Simulation summary

Al5In3O12 (P1)
functional: HSE06@PBE
calculated band gap: 4.27 eV

lanthanum hexaboride (Pm-3m), (111) surface plane, film thickness 4.8 Å
functional: r2SCAN
electron affinity: 3.79 eV

Bi2Li2Se3S (Imm2), (100) surface plane, film thickness 8.4 Å
functional: RPBE
electron affinity: 3.95 eV

MoWO2S2 (P-6m2)
functional: vdW-DF-C09
DOS near E_F (about ±0.4 eV): 0.146 states/eV per atom

NbWS2Se2 (P-6m2), neutral Nb-on-W antisite defect (NbW), 24-atom supercell, elemental reference states
functional: PBE+D3(BJ)
ΔE_f: -1.04 eV

alpha-quartz GeO2 (P3221)
functional: rigid-ion Morse (force field)
volume: 16.6 Å^3/atom
expt.: volume = 13.54 Å³/atom (298 K, diffraction)

Co2MoB4 (Immm), (001) surface plane, film thickness 12.3 Å
functional: PBEsol
work function: 5.15 eV

C54 titanium disilicide (Fddd)
functional: PET-MAD-S 1.6 (machine-learned potential)
volume: 13.9 Å^3/atom
expt.: volume = 14.14 Å³/atom (diffraction)